Simulation summary

[HSE12] Zr8LiPdAg2 [I4/mmm], +3% shear strain between [100] and [001]: calculated bandgap = 0.00 eV
[HSE06+D3(BJ)] 3R-tungsten(IV) sulfide: calculated bandgap = 1.57 eV [measured: optical gap = 2.07 eV (3R)]
[r²SCAN+D3(BJ)] Ag2ZnSiSSe3 [Cm], -2.4% equibiaxial strain in (100), other strain components zero: calculated bandgap = 1.21 eV
[LMBJ] YAlO2S [P4mm]: calculated bandgap = 4.86 eV
[DFT (LDA)] ordered KSbS0.5Se1.5 [P1]: calculated bandgap = 1.24 eV
[DD-RSH-CAM] ordered In0.2Ga0.8P0.2As0.8 [R3m], biaxially strained by +0.75% in the (0001) plane: calculated bandgap = 0.85 eV
[DFT-HSE06] LaLu2In3 [P4/mmm]: calculated bandgap = 0.00 eV
[DFT-HSE06] RbNaCdSnS4 [I-4]: calculated bandgap = 3.02 eV
[MN15] NiC2N2S2 [P-1]: calculated bandgap = 3.81 eV [measured: NiC2N2S2 (C2/m): band gap = 2.5 eV (powder, diffuse reflectance)]
[DD-r²SCANH] ZnSiN2 [R3m], +4.5% shear strain between [1-100] and [0001]: calculated bandgap = 2.36 eV
[DD-r²SCANH] BeCd3Te4 [I-42m]: calculated bandgap = 2.30 eV
[DFT-HSE06] SnPb4SeTe4 [C2/m], +1% uniaxial strain parallel to [001]: calculated bandgap = 0.70 eV